Computed values

We ran r2SCAN+rVV10 on C12H11NO2 (space group P-1) and found that its cell volume per atom is 9 Å³ per atom. In the lab, it shows a volume of 9.49 Å³/atom (293 K, diffraction).
When CsAg$_5$F$_8$ (space group C2/m) is calculated with r²SCAN, the mean Bader atomic volume of cesium is 33.0 Å³, the mean Bader atomic volume of silver is 17.3 Å³ and the mean Bader atomic volume of fluorine is 13.8 Å³.
We ran r2SCAN+rVV10 on PbO (space group Pnma) and found that its ratio of bulk modulus to shear modulus is 2.75, its speed of sound (longitudinal) is 2.03 km/s, its transverse speed of sound is 1.00 km/s, its average sound velocity is 1.13 km/s, its Debye characteristic temperature is 126 K and its κ$_{ph}$,min is 0.32 W m⁻¹ K⁻¹.
We ran r²SCAN on Y$_8$IrCu$_2$ (space group C2/m) and found that its mean Bader atomic volume of yttrium is 21.1 Å³, its mean Bader atomic volume of iridium is 45.0 Å³ and its mean Bader atomic volume of copper is 35.4 Å³.
We ran r2SCAN+rVV10 on PBr$_5$ (space group Pbcm) and found that its elastic stiffness C44 is 5.9 GPa, its elastic stiffness C55 is 3.3 GPa and its elastic stiffness C66 is 6.0 GPa.
When Au1 La3 N1 (space group Cmcm) is calculated with r2SCAN+rVV10, the cell volume per atom is 26 Å³ per atom.
We ran r²SCAN on ScZr$_3$Ru$_4$ (space group Pmmm) and found that its cell volume per atom is 17 Å³ per atom.
We ran r2SCAN+rVV10 on K$_2$SrUTe$_4$ (space group P2/m) and found that its mean Bader charge on potassium atoms is 0.80 e, its mean Bader charge on strontium atoms is 1.47 e, its mean Bader charge on uranium atoms is 1.83 e and its mean Bader charge on tellurium atoms is -1.22 e.
When Ho$_6$FeSb$_2$ (space group P$\bar{6}$2m) is calculated with r2SCAN+rVV10, the interband ε$_2$ at 3 eV is 12 and the interband ε$_2$ at 5 eV is 8.4.
We ran r²SCAN on Sc$_2$Ru$_3$Cu (space group R$\bar{3}$m) and found that its reflectivity (450 nm) is 63 %, its reflectivity (550 nm) is 65 %, its reflectivity (633 nm) is 68 % and its reflectivity (650 nm) is 68 %.
We ran r²SCAN on NbCoRhZn (space group F$\bar{4}$3m) and found that its reflectivity (450 nm) is 57 %, its reflectivity (550 nm) is 55 %, its reflectivity (633 nm) is 53 % and its reflectivity (650 nm) is 53 %.
We ran r2SCAN+rVV10 on Cs$_2$MoSe$_4$ (space group Pnma) and found that its cell volume per atom is 36 Å³ per atom.
When Rb$_3$Hg$_2$MnCl$_9$ (space group P$\bar{3}$m1) is calculated with r2SCAN+U+rVV10, the mean combined spin moment of each Mn atom and the polarization it induces is 5 μB.
We ran r²SCAN on Hf$_2$Nb$_2$Rh (space group I4/mmm) and found that its principal component of the electric field gradient at the hafnium site is -1.88 ×10²¹ V/m², its (V$_{xx}$ − V$_{yy}$)/V$_{zz}$ at the Hf site is 0.00, its unsigned quadrupole coupling constant (QCC) of Hf is 153 MHz, its highest zero-field quadrupole resonance frequency of the Hf nuclei is 32.9 MHz, its principal component of the electric field gradient at the niobium site is 6.52 ×10²¹ V/m² and its (V$_{xx}$ − V$_{yy}$)/V$_{zz}$ at the Nb site is 0.00.
When FeSi-type ZrSb is calculated with r²SCAN, the Zr 4d orbital occupancy per atom is 3.2, the E$_F$-referenced center of mass of the occupied Zr 4d partial DOS is -2.02 eV, the Sb 5s orbital occupancy per atom is 1.5, the E$_F$-referenced center of mass of the occupied Sb 5s partial DOS is -9.83 eV, the Sb 5p orbital occupancy per atom is 3.5 and the E$_F$-referenced center of mass of the occupied Sb 5p partial DOS is -3.23 eV.
We ran r2SCAN+U on Ca$_2$MnIrO$_6$ (space group P2$_1$/m) and found that its magnetic moment is 0.2 μ_B/atom.